Computed values

orthorhombic CoNi$_{3}$Si$_{8}$ [Pmmm], tin incorporated on the silicon sublattice (next to 1 Co and 3 Ni), 1 in 16 by DFT (PBE) => unit-cell edge length a 3.873 Å, unit-cell edge length b 5.474 Å, c 7.738 Å, average of the 4 shortest interatomic distances from the doping site 2.489 Å, change in average atomic volume 3.742 %
cubic manganese chromite [F-43m] by DFT (PBEsol) => unit-cell edge length a 8.360 Å
rhombohedral BiSbSe$_{2}$Te [R3m] by PBE+D3(BJ) => unit-cell edge length a 4.171 Å, c 28.77 Å, density 7.082 g cm⁻³, average nearest-neighbour interatomic distance 2.907 Å, mean layer spacing 9.589 Å [measured: a = 4.16, c = 29.41 Å (powder XRD of crushed crystals)]
rhombohedral ordered Hg$_{0.8}$Zn$_{0.2}$S [R3m] by DFT (PBE) => unit-cell edge length a 4.151 Å, c 51.20 Å, density 6.701 g cm⁻³, average nearest-neighbour interatomic distance 2.515 Å, minimum interatomic distance 2.346 Å